DFT results

formula  symmetry  case  method  remark  result  measured
Ta₂O₅  Cmmm  oxygen-site chlorine (site 1 of 3), dopant: Cl, 20%  r2SCAN  -  lattice constant a 3.811 Å; lattice constant b 12.91 Å; lattice constant c 4.735 Å; mean distance from the doped site to its 2 nearest neighbours 2.369 Å; change in volume per atom 20.07 %  -
Cd₂Mn₃Te₅  R3m  -  PBEsol  not the ground state  lattice constant a 4.505 Å; lattice constant c 54.49 Å; density 5.345 g/cm³; mean distance to the nearest neighbour 2.719 Å; shortest distance between two atoms 2.681 Å  -
TiPdCdZn  Pmm2  -  PBEsol  -  lattice constant a 2.992 Å; lattice constant b 4.588 Å; lattice constant c 4.658 Å  -
Cs₂P₃  Fmmm  -  PBEsol  -  lattice constant a 9.351 Å; lattice constant b 9.886 Å; lattice constant c 14.99 Å  a = 9.438 Å (diffraction, on the paper's own axes)
ordered Ga₀.₅In₀.₅N  R-3m  indium-site magnesium, 1/7 substitution  PBE  -  lattice constant a 3.158 Å; lattice constant c 15.52 Å; mean distance from the doped site to its 6 nearest neighbours 2.304 Å; change in volume per atom -1.447 %  -
C15 Mg₂La  -  magnesium-site cadmium, 1/16 substitution  r2SCAN  -  lattice constant a 8.754 Å; mean distance from the doped site to its 6 nearest neighbours 3.070 Å; change in volume per atom -0.988 %  -
SrHgPBr  Pmm2  Se substituting for P, 1 in 8  PBE  -  lattice constant a 4.590 Å; lattice constant b 6.074 Å; lattice constant c 4.574 Å; mean distance from the doped site to its 2 nearest neighbours 2.706 Å; change in volume per atom -0.162 %  -
Ge₂BiSbTe₅  Cm  -  PBE  -  lattice constant a 13.78 Å; lattice constant b 6.164 Å; lattice constant c 9.729 Å; density 6.218 g/cm³; mean distance to the nearest neighbour 2.852 Å; β of the conventional cell 133.9 °  -
ordered Sb₂Te₁.₅Se₁.₅  P1  -  LDA  -  lattice constant a 4.129 Å; lattice constant b 7.120 Å; lattice constant c 9.927 Å  -
In2AlP2As  P3m1  Ge substituting for Al, 1 in 4  PBE  -  lattice constant a 4.179 Å; lattice constant c 10.16 Å; mean distance from the doped site to its 4 nearest neighbours 2.527 Å; change in volume per atom 1.074 %  -
ordered Si₁.₅Ge₀.₅C  C2  germanium-site arsenic, dopant: As, 16.7%  PBEsol  -  lattice constant a 10.41 Å; lattice constant b 4.682 Å; lattice constant c 6.830 Å; mean distance from the doped site to its 4 nearest neighbours 2.349 Å; change in volume per atom -0.321 %  -
YSc₂AlN₄  R3m  -  PBE  -  lattice constant a 3.204 Å; lattice constant c 31.13 Å; density 4.712 g/cm³; mean distance to the nearest neighbour 2.235 Å; shortest distance between two atoms 2.159 Å  -